Computed values

With r2SCAN, we obtain for Ti4Sn2C (space group I4/mmm, No. 139) an average volume per atom of 17 A^3/atom. Calculations on K5Eu2Si4O13F (space group P21/m, No. 11) with r2SCAN yield an average volume per atom of 15 A^3/atom. Measurements on K5Eu2Si4O13F (P21/m) find a volume of 15.13 Å³/atom (293 K, diffraction). Calculations on Ca5Ga2Ge (space group I4/mcm, No. 140) with r2SCAN yield an average volume per atom of 28 A^3/atom. Calculations on Ti2MnCo3 (space group P-3m1, No. 164) with r2SCAN yield an average volume per atom of 13 A^3/atom. Calculations on Mn6(PO4)4·H2O (space group Cc, No. 9) with r2SCAN+U yield an average volume per atom of 11 A^3/atom. As measured, it has a volume of 11.39 Å³/atom (diffraction). Calculations on ScZr3In (space group Cmcm) with r2SCAN yield an average volume per atom of 23 A^3/atom. With r2SCAN+rVV10, we obtain for K2AgSrCl5 (space group Cmc21) an average volume per atom of 28 A^3/atom. Calculations on CaPdAu4 (space group F-43m, No. 216) with r2SCAN yield an average volume per atom of 19 A^3/atom. With r2SCAN, we obtain for Pd9PtAg2 (space group P4/mmm, No. 123) an average volume per atom of 15 A^3/atom. Calculations on Nb12RuIn3 (space group Pmmm) with r2SCAN yield an average volume per atom of 18 A^3/atom. With r2SCAN, we obtain for SrCa2BN3 (space group P4/mmm, No. 123) an average volume per atom of 16 A^3/atom. With r2SCAN+U+rVV10, we obtain for K2NaFeCl6 (space group Fm-3m, No. 225) an average volume per atom of 25 A^3/atom. With r2SCAN, we obtain for Ti2Mn2Fe2GaAl (space group P-4m2, No. 115) an average volume per atom of 14 A^3/atom. With r2SCAN+rVV10, we obtain for C7H12AgNO3S (space group C2, No. 5) an average volume per atom of 10 A^3/atom. With r2SCAN+rVV10, we obtain for RbTlAu2I4 (space group I222) an average volume per atom of 38 A^3/atom. With r2SCAN+U, we obtain for ZrTiMoO6 (space group Pc, No. 7) an average volume per atom of 12 A^3/atom.